| formula | symmetry | system | theory | remark | result | observed |
|---|---|---|---|---|---|---|
| BN | - | 2D sheet | WC | - | in-plane ⟨Y_2D⟩ 274.5 N/m | - |
| YAl4N5 | I4/mmm | - | PET-OMat-S (machine-learned potential) | - | enthalpy of formation -1.12 eV per atom | - |
| Mg2O3Zn | No. 164 | -0.8% axial strain in the [1-100] direction | r2SCAN | - | lattice parameter along the a axis 2.973 angstrom; unit-cell edge length c 7.313 angstrom; calculated density 4.782 g/cm3; mean nearest-neighbour (NN) spacing 2.090 angstrom; shortest center-to-vertex distance in the Zn coordination polyhedron 2.122 angstrom; maximum first-shell Zn–neighbour separation r_max 2.141 angstrom | - |
| CaCdHg6S8 | No. 111 | P = 8 GPa | PBE | - | lattice parameter along the a axis 5.778 angstrom; unit-cell edge length c 11.62 angstrom; calculated density 6.901 g/cm3; mean nearest-neighbour (NN) spacing 2.494 angstrom; shortest center-to-vertex distance in the Ca coordination polyhedron 2.603 angstrom; maximum first-shell Ca–neighbour separation r_max 2.603 angstrom | - |
| gray Se | - | -2.25% axial strain in the [11-20] direction | HSE06@PBE | - | calculated minimum direct band gap 1.631 eV | unstrained Se (P3221): smallest direct gap 1.95 eV (at an unstated temperature) |
| ReS2Se2Ta | No. 156 | - | LDA | doubtful: it includes the strain energy of another functional's geometry | enthalpy of formation -0.68 eV per atom | - |
| O6SnSr2Ti | No. 225 | +2% (001) biaxial strain, out-of-plane dimension fixed | r2SCAN | - | calculated electronic band gap 3.35 eV | - |
| Na2O | Fm-3m | - | PBE | - | ν_VRH 0.227; polycrystalline longitudinal sound velocity 6.006 km s⁻¹; polycrystalline shear wave velocity 3.568 km s⁻¹; Debye temperature (elastic) 480.1 K | - |
| TaW | No. 67 | - | PBEsol | - | electronic density of states near the Fermi level (within about 0.2 eV) 0.668 states/eV per atom; mean magnitude of the group velocity on the Fermi surface 6.009 10⁵ m/s | - |
| C5GeSn6 | No. 25 | - | PET-OMAD-S (machine-learned potential) | - | G_VRH 64.97 GPa; aggregate Young's modulus Y (VRH) 162.4 GPa; ν_VRH 0.250; Vickers hardness (empirical model) 9.810 GPa; polycrystalline longitudinal sound velocity 5.406 km s⁻¹; polycrystalline shear wave velocity 3.123 km s⁻¹ | - |
| Ta2O5 | I4/mmm | at 2.5 GPa | PBE | - | calculated electronic band gap 1.73 eV | Ta2O5 (Amm2) at ambient pressure: band gap 4.0 eV (powder, diffuse reflectance) |
| GeO2 | No. 141 | - | PBE | - | cell volume per atom 11.1 A^3/atom | GeO2 (P42/mnm): volume 9.20 Å³/atom (diffraction) |
| CuIn5Ni4 | No. 83 | - | vdW-DF | - | electronic density of states near the Fermi level (within about 0.2 eV) 0.399 states/eV per atom | - |
| BiLaO8V2 | No. 119 | - | PBE+U | - | total magnetic moment per atom 0.00 μB per atom | - |
| Mo2Se3Te | No. 156 | biaxial ε_∥ = -1.2%, (0001) plane | HSE06@PBE | - | calculated minimum direct band gap 1.727 eV | Mo2Se3Te (alloy, P63/mmc): optical gap 1.42 eV (1 layer, photoluminescence peak) |
| CeH4La | No. 166 | - | PBEsol | - | cell volume per atom 13.8 A^3/atom | - |